Simulation summary

rigid-ion Morse (force field) predicts that ZrTiO$_{4}$ [#166] has a mean atomic volume of 10.5 A^3/atom.

MACE-MPA-0+D3(BJ) (machine-learned potential) predicts that Hf$_{3}$SnO$_{8}$ [#215] has a mean atomic volume of 11.1 A^3/atom.

MACE-MPA-0 (machine-learned potential) predicts that MgCdIn4O8 [F-43m] has a mean atomic volume of 13.8 A^3/atom.

rigid-ion Morse (force field) predicts that cubic perovskite BaZrO$_{3}$ (+1.2% axial strain in the [111] direction) has a mean atomic volume of 14.8 A^3/atom. As measured, unstrained BaZrO3 (Pm-3m) has a volume of 14.73 Å³/atom (diffraction).

LDA predicts that CoNiSi4 [P4/mmm] (+1.5% biaxial strain in the (001) plane) has a mean atomic volume of 12.6 A^3/atom.

r²SCAN predicts that Cd2Al3GaS8 [C2] has a mean atomic volume of 22.7 A^3/atom.

GFN1-xTB (tight binding) gives W$_{2}$Mo$_{2}$S$_{3}$Se$_{5}$ [#156] ((0001) biaxial strain, ε = -0.75%) a mean atomic volume of 18.2 A^3/atom.

MACE-MPA-0 (machine-learned potential) predicts that Pb$_{2}$NiWO$_{6}$ [#225] (-1% axial strain in the [001] direction) has a mean atomic volume of 13.0 A^3/atom.

r2SCAN+rVV10 predicts that CuSn$_{2}$ZnO$_{4}$ [#44] (at a pressure of 3 GPa) has a mean atomic volume of 15.2 A^3/atom.

PBEsol predicts that CdZnAsCl [R3m] (at 1 GPa) has a mean atomic volume of 24.7 A^3/atom.

PBE gives CuAu-ordered InGaSb2 [P-4m2] a mean atomic volume of 33.2 A^3/atom.

PBE+D3(BJ) gives AlP [#166] a mean atomic volume of 20.8 A^3/atom.

LDA gives WSSe [#164] a mean atomic volume of 18.3 A^3/atom.

PBEsol gives In$_{4}$AlP$_{2}$Sb$_{3}$ [#44] a mean atomic volume of 29.5 A^3/atom.

r²SCAN gives BaAgBi [#194] (at a pressure of 0.5 GPa) a mean atomic volume of 33.0 A^3/atom. In experiments on BaAgBi (P63/mmc) at ambient pressure, the volume is 32.39 Å³/atom (diffraction).

PET-OMat-S (machine-learned potential) predicts that Cs$_{2}$SnF$_{6}$ [#164] has a mean atomic volume of 20.7 A^3/atom.

PBEsol predicts that HfW$_{2}$TiO$_{8}$ [#10] ((001) biaxial strain, ε = -2.4%) has a mean atomic volume of 11.1 A^3/atom.

vdW-DF-C09 predicts that Li$_{3}$Bi [#194] has a mean atomic volume of 21.3 A^3/atom.

r²SCAN predicts that CdP2 [I4122] has a mean atomic volume of 22.4 A^3/atom. In experiments on CdP2 (Pna21), the volume is 23.07 Å³/atom (diffraction).

PBEsol predicts that TaSiC2 [P3m1] has a mean atomic volume of 12.1 A^3/atom.

LDA gives KMgSb [P4/nmm] (-1.5% biaxial strain in the (001) plane) a mean atomic volume of 29.4 A^3/atom. Measurements on unstrained KMgSb (P4/nmm) find a volume of 31.65 Å³/atom (diffraction).

LDA gives KCoO$_{2}$ [#67] a mean atomic volume of 13.1 A^3/atom. In experiments on KCoO2 (P4/nmm), the volume is 14.36 Å³/atom (diffraction).

TPSS predicts that Pb$_{6}$S$_{5}$Se [#12] (at a pressure of 2 GPa) has a mean atomic volume of 26.2 A^3/atom.

LDA predicts that Mg$_{2}$PdZn [#123] has a mean atomic volume of 15.6 A^3/atom.

PW91 predicts that GaAlNAs [#156] has a mean atomic volume of 17.3 A^3/atom.

Stillinger-Weber (force field) predicts that Hg$_{6}$S$_{2}$Se$_{3}$Te [#156] ((0001) biaxial strain, ε = +2%) has a mean atomic volume of 28.5 A^3/atom.

PET-MAD-S 1.6 (machine-learned potential) predicts that In$_{3}$Ga$_{3}$Al$_{2}$N$_{8}$ [#8] has a mean atomic volume of 12.6 A^3/atom.

PET-MAD-S 1.6 (machine-learned potential) gives RhCuAl2 [P4mm] (+2% biaxial strain in the (001) plane) a mean atomic volume of 13.9 A^3/atom.

CHGNet 0.3.0 (machine-learned potential) predicts that TiVO$_{4}$ [#113] ((001) biaxial strain, ε = +1%) has a mean atomic volume of 10.6 A^3/atom.

AM05 predicts that Li$_{2}$SnMoO$_{6}$ [#146] has a mean atomic volume of 11.5 A^3/atom.

SCAN gives Al$_{6}$NP$_{2}$As$_{3}$ [#156] a mean atomic volume of 19.8 A^3/atom.

PBEsol predicts that BaSrTi$_{2}$O$_{6}$ [#123] ((100) biaxial strain, ε = -0.75%) has a mean atomic volume of 12.1 A^3/atom.